## TlBa₄InTa₂O₁₂ (P4/m, no. 83)
r²SCAN results
calculated bandgap energy: 2.9 eV

## CsMn6Ir4As2 (I4/mmm)
r²SCAN results
calculated bandgap energy: 0.0 eV

## La₁₆O₂₃(O₂) (P1, no. 1)
r²SCAN results
calculated bandgap energy: 3.8 eV

## In8ZrRu(BO3)10 (P1)
HSE06 results
calculated bandgap energy: 1.9 eV

## TlReTcO8 (P-1)
HSE06 results
calculated bandgap energy: 2.9 eV

## GeTa₄O₁₂ (I-4, no. 82)
r²SCAN results
calculated bandgap energy: 3.8 eV

## Ti₁₆Ge₅N₁₂ (R3m, no. 160)
r²SCAN results
calculated bandgap energy: 0.0 eV

## Mg₂GeSe₄ (I-4, no. 82)
HSE06 results
calculated bandgap energy: 2.6 eV
experimental value: Mg2GeSe4 (orthorhombic, Pnma): band gap = 2.02 eV (single crystal)

## Be₃B₂O₃N₂ (R3m, no. 160)
HSE06 results
calculated bandgap energy: 6.9 eV

## Ba₃Ir₂O₉ (R-3c, no. 167)
r2SCAN+rVV10 results
calculated bandgap energy: 1.1 eV

## BiInS₃ (Pnma, no. 62)
HSE06 results
calculated bandgap energy: 1.5 eV
experimental value: BiInS3 (Pnma): band gap = 1.3 eV (film, 500 nm, optical absorption)

## SrSO₄ (Cmcm, no. 63)
HSEsol results
calculated bandgap energy: 7.8 eV

## Cu₂GaBTe₄ (I-42m, no. 121)
HSE06 results
calculated bandgap energy: 0.4 eV

## LiCuZnTe₂ (P-4m2, no. 115)
HSE06 results
calculated bandgap energy: 1.7 eV

## NaLi₂VSi₄O₁₂ (P-1, no. 2)
r²SCAN results
calculated bandgap energy: 3.2 eV

## In₃TaO₇ (P-1, no. 2)
HSE06 results
calculated bandgap energy: 3.1 eV

## Zn2Ti3O8 (P3m1)
HSE06 results
calculated bandgap energy: 4.6 eV

## YZrGe₂ (Amm2, no. 38)
r2SCAN+rVV10 results
calculated bandgap energy: 0.0 eV

## Hg2InGa2AlS8 (C2/m)
HSE06+D3 results
calculated bandgap energy: 1.9 eV

## CdBeO₂ (I-42d, no. 122)
HSE06 results
calculated bandgap energy: 2.9 eV

## Bi2CdGeS6 (Pmn21)
HSE06 results
calculated bandgap energy: 2.6 eV

## Na₄Ni₇O₁₆ (P-1, no. 2)
GGA-PBEsol results
calculated bandgap energy: 0.5 eV

## Bi₁₂NiGa₁₁O₄₈ (Cmmm, no. 65)
HSE06 results
calculated bandgap energy: 1.1 eV

## Hf₂Co₂SnTe (P-4m2, no. 115)
HSE06 results
calculated bandgap energy: 1.3 eV